How well do first-principles methods describe CaNi2As2 (I4/mmm)?

### Plasma energy
| source | value | notes |
|---|---|---|
| r²SCAN | 4.85 eV | calculated |
| GGA-PBEsol | 4.808 eV | calculated |
| r2SCAN, from the optical spectrum | 4.84 eV | calculated |
| PBE, from the Fermi surface | 4.71 eV | calculated |
| r2SCAN, from the Fermi surface | 4.85 eV | calculated |
| lab | 4.34 eV | single crystal, in the basal plane, 300 K, ab-plane reflectance |

### Lattice constant c
| source | value | notes |
|---|---|---|
| GGA-PBE | 10.01 Å | calculated |
| GGA-PBEsol | 9.847 Å | calculated |
| r²SCAN | 9.941 Å | calculated |
| lab | 9.921 Å | collapsed-tetragonal ThCr2Si2-type, single crystal, 300 K, single-crystal XRD |
| lab | 9.9 Å | - |

### Band gap
| source | value | notes |
|---|---|---|
| SCAN | 0.00 eV | calculated |
| revTPSS | 0.00 eV | calculated |
| vdW-DF | 0.00 eV | calculated |
| PBEsol+DMFT | 0.00 eV | calculated |
| MS-B86bl | 0.00 eV | calculated |
| GGA-PBE | 0.00 eV | calculated |
| GGA-PBEsol | 0.00 eV | calculated |
| RPBE | 0.00 eV | calculated |
| r2SCAN+rVV10 | 0.00 eV | calculated |
| PW91 | 0.00 eV | calculated |
| LAK | 0.00 eV | calculated |
| HSE | 0.00 eV | calculated |
| LDA | 0.00 eV | calculated |
| r²SCAN | 0.00 eV | calculated |
| lab | 0 eV | a metal, no gap |

### Lattice constant a
| source | value | notes |
|---|---|---|
| r²SCAN | 4.053 Å | calculated |
| GGA-PBEsol | 4.036 Å | calculated |
| GGA-PBE | 4.102 Å | calculated |
| lab | 4.055 Å | collapsed-tetragonal ThCr2Si2-type, single crystal, 300 K, single-crystal XRD |
| lab | 4.053 Å | - |